DFT results

Within r²SCAN, a Co₂Be(101) slab (I4/mmm) is found to have a surface energy of 2.7 J/m².
Within r²SCAN+rVV10, CuIn₃₁Te₁₆S₃₂ (Cm) (remark: the magnetic order is undecided) is found to have a largest atomic moment of 0.44 μB, a magnetisation of 0.01 T and a lead of parallel spins over the best other order of 0.0 meV per magnetic atom.
an Ag₈Cd₃HfGe₄Te₁₂Se₄(100) slab (Cm) was studied in r²SCAN+rVV10, where its surface energy equals 0.3 J/m².
Within RPBE, the (001) surface of SiAs4Se8 (P-4) is found to have an adsorption energy of H by RPBE of 0.88 eV.
Within r²SCAN, Ti₃Mn (Fm3̄m) is found to have a density of 4.99 g/cm³, an energy above competing phases of -2 meV/atom, a cohesive energy of 4.38 eV/atom and a states at Fermi level of 0.93 per eV per atom.
Within HSE, Li₃LaAs₂ (P3̄m1) is found to have a theoretical band gap of 0.8 eV.
Within r²SCAN, a neutral vacancy on the Sc sublattice (VSc) in Sc₂Mg₂Ag (I4/mmm) is found to have a change of the net moment by a vacancy of 0.00 μB.
Ti2Ge3Si (C2221) was studied in r²SCAN (remark: −1.47 eV on another face), where its adsorption energy of O by r2SCAN equals -1.873 eV.
Within HSE, BaZrO₃ (I4/mcm) is found to have a theoretical least direct gap of 4.73 eV, a theoretical band gap with spin-orbit coupling of 4.70 eV, a density of 6.23 g/cm³ and an energy above competing phases of -48 meV/atom. As measured, BaZrO3 (cubic perovskite, Pm-3m) has a smallest direct gap of 5.3 eV (Gamma-Gamma) and a band gap of 4.74 eV (UV-visible transmittance). As measured, BaZrO3 (perovskite type, Pm-3m) has a density of 6.232 g/cm³ (X-ray cell volume).
Within r²SCAN+U, Y₇ScMo₈F₄₈ (R3̄) is found to have a volume of 17 Å³ per atom.
Within r²SCAN, the (331) surface of Heusler Pd2TiSn (Fm-3m) is found to have a surface energy of 1.4 J/m².
V₂WCr (Fm3̄m) was studied in r²SCAN, where its largest atomic moment equals 1.61 μB, its magnetisation equals 0.00 T and its size of the spin polarisation at Fermi level equals 0.00 %.
Within r²SCAN, the O interstitial (Oᵢ) in Ti₂MoIr (Fm3̄m) is found to have a binding energy of one added O atom of 2.05 eV, a volume that one added O atom takes up of 9.6 Å³ and a change of the cell's net moment with one O atom added of 0.00 μB.
Within r²SCAN, an Y₃Si₂(301) slab (P4/mbm) is found to have a surface energy of 1.3 J/m².
Within r²SCAN, a La₂TiPd₉(112) slab (P4/mmm) is found to have a surface energy of 1.4 J/m².
Ca₄FeO₆ (R3̄c) was studied in r²SCAN, where its volume equals 12 Å³ per atom.
Ba₂MgSeO₆ (Fm3̄m) was studied in r²SCAN, where its density equals 6.23 g/cm³, its energy above competing phases equals 34 meV/atom and its cohesive energy equals 4.76 eV/atom.
Within r²SCAN, a HoCo₂Si₂(103) slab (I4/mmm) (nonmagnetic calculation) is found to have a work function of 4.2 eV.
Within r²SCAN, C14 Laves phase KAu₂ (P6₃/mmc) is found to have a shear modulus of 25 GPa and a Young's modulus of 66 GPa.
Y5UN6 (C2/m) was studied in GGA-PBEsol, where its shear modulus equals 121 GPa and its Young's modulus equals 296 GPa.
Within DFT-LDA, the (11-1) surface of Ca2Pt2Ge (C2/c) is found to have a surface energy of 1.1 J/m².
Within r²SCAN, Sr4LaSe5 (I4/mmm) is found to have a theoretical band gap of 0.0 eV.
a CuCdGaS₃(010) slab (Cm) (atoms: as cut, against: water) was studied in HSE06, as a correction to r²SCAN+rVV10, where its ionisation energy by HSE06 equals 5.02 eV and its electron affinity by HSE06 equals 3.55 eV.
Within r²SCAN, a LaPdCd(101̄0) slab (P6̄2m) is found to have a surface energy of 1.0 J/m².